## Sn<sub>8</sub>CuAu in C222
DFT-r2SCAN results
remark: doubtful: it includes the strain energy of another functional's geometry
enthalpy of formation: 0.09 eV atom⁻¹

## NiTiZnO<sub>4</sub> in Imma
DFT-PBEsol results
net magnetic moment μ: 0.29 Bohr magnetons per atom

## PtMnSb in F-43m
DFT-r2SCAN results
net magnetic moment μ: 1.38 Bohr magnetons per atom
experiment: saturation moment per atom 1.38 μB

## wurtzite indium antimonide, ε<sub>biax</sub> = +1% in the (11-20) plane
DFT-PBE results
remark: without LO-TO splitting
highest Γ-point phonon frequency: 164 cm-1
experiment: unstrained InSb (F-43m): highest zone-centre phonon 184.8 cm⁻¹

## spinel iron chromite, +2% (001) biaxial strain, out-of-plane dimension fixed
r2SCAN+rVV10 results
remark: doubtful
DOS within ~0.4 eV of E<sub>F</sub>: 0.388 states/eV per atom
spin polarisation near the Fermi level: 99.53 %

## GaInSe<sub>2</sub>Te in Cm
rev-vdW-DF2 results
DOS within ~0.2 eV of E<sub>F</sub>: 0.219 states/eV per atom

## TiNBr (titanium nitride bromide), free-standing 2D crystal
DFT-PBE results
E<sub>vac</sub> − E<sub>CBM</sub>: 5.70 eV

## chalcopyrite ZnGeP2 in I-42d
DFT-PBEsol results
remark: without LO-TO splitting
highest Γ-point phonon frequency: 386 cm-1
experiment: highest zone-centre phonon 399 cm⁻¹ (optical phonon spectroscopy)